Computed values

Formula  Symmetry  System  Functional  Result  measured
ferroelectric LiNbO3  -  -  PBE  second-order elastic constant C33 216.0 GPa; second-order elastic constant C44 47.72 GPa; ν_VRH 0.270; longitudinal acoustic velocity (polycrystalline average) 6.316 km s⁻¹; transverse wave speed c_T in a polycrystalline solid 3.546 km s⁻¹; θ_D^el 530.3 K  C33 245 GPa (single crystal, constant field), C44 60.1 GPa (trigonal, single crystal, 293 K, ultrasonic), Poisson's ratio 0.25, longitudinal speed of sound 6.57 km/s (acoustic velocity for backward Brillouin scattering), transverse speed of sound 3.57 km/s, Debye temperature 503 K
GaAl2As2Bi  P3m1  -  r²SCAN  second-order elastic constant C33 128.3 GPa; second-order elastic constant C44 31.32 GPa; ν_VRH 0.255; longitudinal acoustic velocity (polycrystalline average) 4.559 km s⁻¹; transverse wave speed c_T in a polycrystalline solid 2.615 km s⁻¹; θ_D^el 292.9 K  -
ordered Si0.5Ge0.5  R-3m  -  LDA  second-order elastic constant C33 178.0 GPa; second-order elastic constant C44 52.09 GPa  -
TaP  P-62m  -  LDA  second-order elastic constant C33 305.5 GPa; second-order elastic constant C44 90.34 GPa  -
LiGa2  P6/mmm  -  PBEsol  second-order elastic constant C33 68.74 GPa; second-order elastic constant C44 10.67 GPa; ν_VRH 0.343; longitudinal acoustic velocity (polycrystalline average) 3.943 km s⁻¹; transverse wave speed c_T in a polycrystalline solid 1.929 km s⁻¹; θ_D^el 254.1 K  -
MgSnO2  I4mm  -  PBE+D3(BJ)  second-order elastic constant C33 88.83 GPa; second-order elastic constant C44 13.11 GPa; ν_VRH 0.354  -
ordered Sn0.5Ge0.5Se2  P-3m1  -  PBE+D3(BJ)  second-order elastic constant C33 31.26 GPa; second-order elastic constant C44 10.44 GPa; ν_VRH 0.288  -
tetragonal PbTiO3  P4mm  -  PBE  second-order elastic constant C33 45.29 GPa; second-order elastic constant C44 34.12 GPa; ν_VRH 0.251; longitudinal acoustic velocity (polycrystalline average) 4.010 km s⁻¹; transverse wave speed c_T in a polycrystalline solid 2.313 km s⁻¹; θ_D^el 316.9 K  C33 105 GPa (single crystal, Brillouin scattering), C44 71 GPa (single crystal, Brillouin scattering), Poisson's ratio 0.2 (tetragonal perovskite), Debye temperature 337 K (polycrystal, calorimetric, specific heat)
rutile SnO2  -  -  PBEsol  second-order elastic constant C33 403.9 GPa; second-order elastic constant C44 89.46 GPa; ν_VRH 0.300  C33 449.6 GPa (cassiterite (rutile structure), 298 K), C44 103.1 GPa (single crystal, 300 K), Poisson's ratio 0.291 (polycrystal, 293 K)
defect chalcopyrite CdGa2Te4  I-4  -  PBEsol  second-order elastic constant C33 47.23 GPa; second-order elastic constant C44 25.27 GPa; ν_VRH 0.259; longitudinal acoustic velocity (polycrystalline average) 3.050 km s⁻¹; transverse wave speed c_T in a polycrystalline solid 1.739 km s⁻¹; θ_D^el 182.4 K  -
ordered Al0.5In0.5N  P4/mmm  -  PBEsol  second-order elastic constant C33 338.7 GPa; second-order elastic constant C44 174.8 GPa  -
BaK2S2  P-3m1  at the lattice parameters of BaAg2S2  PBEsol  second-order elastic constant C33 103.9 GPa; second-order elastic constant C44 25.43 GPa; ν_VRH 0.469; longitudinal acoustic velocity (polycrystalline average) 5.226 km s⁻¹; transverse wave speed c_T in a polycrystalline solid 1.269 km s⁻¹; θ_D^el 151.8 K  -